Computed values

In3Al3P2Sb4 (P3m1), at 1.5 GPa by LDA -> V/N 27.6 Å³ per atom
COSe (R3m) by optPBE-vdW -> V/N 24.1 Å³ per atom
Fe3Co4Ge2 (P-3m1) by GGA-PBEsol -> V/N 11.2 Å³ per atom
Mg3HfTi2N6 (C2/m) by MACE-MPA-0 (machine-learned potential) -> V/N 10.4 Å³ per atom
Ba6SrMg2Ca3 (Imm2) by HSE -> V/N 49.5 Å³ per atom
Hg2Ge2Bi3As (C2) by HSE -> V/N 31.8 Å³ per atom
CdPtIn (F-43m) by HSE -> V/N 21.9 Å³ per atom
wurtzite-derived Mg2PN3 by TM -> V/N 10.7 Å³ per atom [experimental value: volume = 10.87 Å³/atom (diffraction)]
Sn2GeSi (P-4m2), at p = 4 GPa by LDA -> V/N 25.9 Å³ per atom
Na2TiO3 (C2/c) by r2SCAN+D3(BJ) -> V/N 13.0 Å³ per atom
2H-tungsten diselenide (P6_3/mmc), at p = 3 GPa by PET-OMAD-S+D3(BJ) (machine-learned potential) -> V/N 18.1 Å³ per atom [experimental value: WSe2 (P63/mmc) at ambient pressure: volume = 20.15 Å³/atom (diffraction)]
RbLiTe (P-6m2) by PET-OMat-S+D3(BJ) (machine-learned potential) -> V/N 32.8 Å³ per atom
Ca3La2 (R-3m), at p = 8 GPa by SOGGA -> V/N 29.3 Å³ per atom
AgCdIrH6 (F-43m) by revTPSS -> V/N 9.0 Å³ per atom
LaMgNi2Ga2 (P-3m1) by PET-OMat-S (machine-learned potential) -> V/N 18.3 Å³ per atom
TiZn2Si (P4/mmm), +1% biaxial strain parallel to (001) by SOGGA -> V/N 13.9 Å³ per atom
Be4ZrTi (Immm), -0.5% biaxial strain parallel to (001) by r²SCAN -> V/N 12.4 Å³ per atom
GeZr2O6 (Cm) by rigid-ion Morse (force field) -> V/N 12.4 Å³ per atom
TlInCd2F4Cl2 (I4mm), at p = 1 GPa by LDA -> V/N 19.1 Å³ per atom
AgCuMgSiSe4 (I-4) by LDA -> V/N 22.6 Å³ per atom
TiPd5 (Cmmm) by LDA -> V/N 14.2 Å³ per atom
Ti3RuCN (Imm2) by r²SCAN -> V/N 12.5 Å³ per atom
BaAu2P4 (Fddd), +2% biaxial strain in the (010) plane by PET-MAD-S 1.6 (machine-learned potential) -> V/N 23.8 Å³ per atom [experimental value: unstrained BaAu2P4 (Fddd): volume = 22.54 Å³/atom (293 K, diffraction)]
Ta2NiIrPt2Zn2 (C222) by SOGGA -> V/N 14.3 Å³ per atom
silver aluminum selenide (P-4m2), -1.2% biaxial strain parallel to (001) by PBEsol+D3(BJ) -> V/N 23.2 Å³ per atom [experimental value: unstrained AgAlSe2 (I-42d): volume = 23.83 Å³/atom (diffraction)]
In3Al2As2Sb3 (Imm2) by vdW-DF3-opt1 -> V/N 29.9 Å³ per atom
Ga4AsP2Sb (I-4) by HSE -> V/N 22.9 Å³ per atom
SrRhP (P6_3/mmc) by vdW-DF3-opt2 -> V/N 21.2 Å³ per atom
NaAuS (Cmcm) by r²SCAN -> V/N 23.2 Å³ per atom
NbSn (P213) by rSCAN -> V/N 20.1 Å³ per atom
spinel cadmium indate (Fd-3m), -2.4% biaxial strain parallel to (111) by r²SCAN -> V/N 13.5 Å³ per atom [experimental value: unstrained CdIn2O4 (Fd-3m): volume = 13.75 Å³/atom (diffraction)]
Rb2CsKAg4Se4 (C2/m) by SCAN+rVV10 -> V/N 29.2 Å³ per atom